Task: estimate the DFT-r2SCAN result for ScCuSi (P-62m).
Answer: bulk modulus K 120 GPa

Task: estimate the DFT-r2SCAN result for KCu(CO$_3$)$_2$ (R-3).
Answer: crystallographic density D$_x$ 3.09 g/cm^3, energy above the convex hull of competing phases 13 meV/atom and cohesive energy per atom 5.07 eV atom⁻¹

Task: estimate the r2SCAN+U result for orthorhombic BiNiO$_3$ (Pnma).
Answer: total magnetic moment per atom 0.0 μ_B/atom

Task: estimate the DFT-PBE result for CdFe$_2$F$_6$ (C2/m).
Answer: calculated E$_g$^dir 0.59 eV

Task: estimate the DFT-HSE06 result for xenotime YPO$_4$.
Answer: cell volume per atom 12 Å3/atom
In the lab, YPO4 (I41/amd) shows a volume of 11.94 Å³/atom (diffraction).

Task: estimate the r2SCAN+rVV10 result for Ag$_5$Fe$_3$In$_2$S$_{10}$ (Pm).
Answer: crystallographic density D$_x$ 4.77 g/cm^3, energy above the convex hull of competing phases 29 meV/atom and cohesive energy per atom 3.78 eV atom⁻¹

Task: estimate the DFT-r2SCAN result for Ba$_5$AgSb$_3$ (P6$_3$/mcm).
Answer: formation energy per atom -1.1 eV atom⁻¹

Task: estimate the DFT-r2SCAN result for Sr$_2$MnPdSi (Cmcm).
Answer: cell volume per atom 25 Å3/atom

Task: estimate the r2SCAN+D4 result for PNH3Cl3 (P-1) (no spin).
Answer: crystallographic density D$_x$ 1.78 g/cm^3

Q: What does r2SCAN+U give for NaVW$_2$O$_8$ (P2)?
A: The crystallographic density D$_x$ is 6.92 g/cm^3 and the energy above the convex hull of competing phases is 13 meV/atom.

Task: estimate the r2SCAN+rVV10 result for MnNi$_2$Be$_2$ (I4mm).
Answer: cell volume per atom 10 Å3/atom

Q: What does DD-r2SCANH with spin-orbit coupling give for BiAlO$_3$ (Cm)?
A: The calculated E$_{gap}$ is 3.3 eV.